Simulation summary

crystal & symmetry & case & lab value & theory & remark & result \\
\hline
intermetallic HfAgZnIn & P4mm & - & - & HISS & - & density of states within about 0.2 eV of the Fermi level 0.348 states/eV per atom; mean Fermi velocity 6.986 10⁵ m/s \\
PtSi$_4$C$_4$Sn & P3m1 & (11-20) in-plane biaxial strain of +1.5%, no out-of-plane cell relaxation & - & r2SCAN meta-GGA & - & density of states within about 0.2 eV of the Fermi level 0.134 states/eV per atom; energy relative to the unstrained cell 7.927 meV/atom; mean in-plane stress, positive in tension 6.516 GPa \\
magnesium aluminum telluride (MgAl$_2$Te$_4$) & I422 & - & - & TPSS & - & density of states within about 0.2 eV of the Fermi level 0.065 states/eV per atom \\
TaAl2 & Cmcm & - & - & r2SCAN meta-GGA & - & density of states within about 0.2 eV of the Fermi level 0.296 states/eV per atom \\
intermetallic Ba$_2$CoGa & R3m & - & - & DFT-LDA & - & density of states within about 0.2 eV of the Fermi level 1.101 states/eV per atom \\
AsTe$_2$ & P-3m1 & - & - & rMS-RPBEl & - & density of states within about 0.2 eV of the Fermi level 0.602 states/eV per atom; mean Fermi velocity 10.12 10⁵ m/s \\
Zr2CN & P63/mmc & - & - & AM05 & - & density of states within about 0.2 eV of the Fermi level 0.371 states/eV per atom \\
intermetallic Au$_3$Ag & Pmm2 & at 3 GPa & - & vdW-DF-cx & - & density of states within about 0.2 eV of the Fermi level 0.333 states/eV per atom; mean Fermi velocity 10.08 10⁵ m/s \\
intermetallic PdNi$_2$AgSn$_2$ & Cmmm & under biaxial strain of +0.8% in the (100) plane & - & DFT (PBEsol) & - & density of states within about 0.2 eV of the Fermi level 0.509 states/eV per atom; energy relative to the unstrained cell 1.057 meV/atom; mean in-plane stress, positive in tension 1.198 GPa \\
L12 HfPt3 & Pm-3m & -2.25% biaxial strain in the (001) plane, other dimensions held & - & r2SCAN meta-GGA & - & density of states within about 0.2 eV of the Fermi level 0.056 states/eV per atom; energy relative to the unstrained cell 31.09 meV/atom; mean in-plane stress, positive in tension -14.60 GPa \\
AlSc$_2$SiGe & Imm2 & - & - & optPBE-vdW & - & density of states within about 0.2 eV of the Fermi level 0.514 states/eV per atom \\
palladium platinum antimonide (PdPt$_2$Sb$_2$) & R-3m & ε_[1-100] = -2%, uniaxial & - & optB86b-vdW & - & density of states within about 0.2 eV of the Fermi level 0.372 states/eV per atom \\
Al$_3$NiPtCoZr$_3$ & P-6 & - & - & r2SCAN meta-GGA & - & density of states within about 0.2 eV of the Fermi level 0.430 states/eV per atom \\
Pt2S3Te & P3m1 & +3% biaxial strain in the (0001) plane, other dimensions held & - & HSE06+D3(BJ) & doubtful: it relaxed to a cell whose proportions differ from the given one's by over 8% & density of states within about 0.2 eV of the Fermi level 0.122 states/eV per atom; energy relative to the unstrained cell 29.43 meV/atom; mean in-plane stress, positive in tension 8.128 GPa \\
L12 MnPt3 & Pm-3m & +1% biaxial strain in the (111) plane & unstrained MnPt3 (Pm-3m): ordered moment 3.6 μB (for Mn, 77 K, neutron diffraction with magnetization) & HSE06 hybrid DFT & - & density of states within about 0.2 eV of the Fermi level 0.469 states/eV per atom; spin polarisation near the Fermi level 19.09 %; largest spin moment on one atom 4.268 μB \\
intermetallic ScRh$_2$Pt & P4/mmm & - & - & HSE06 hybrid DFT & - & density of states within about 0.2 eV of the Fermi level 0.571 states/eV per atom; mean Fermi velocity 6.052 10⁵ m/s; shear modulus (Hill average) 114.0 GPa; Young's modulus (Hill average) 290.4 GPa; elastic constant C11 325.6 GPa; elastic constant C12 150.7 GPa \\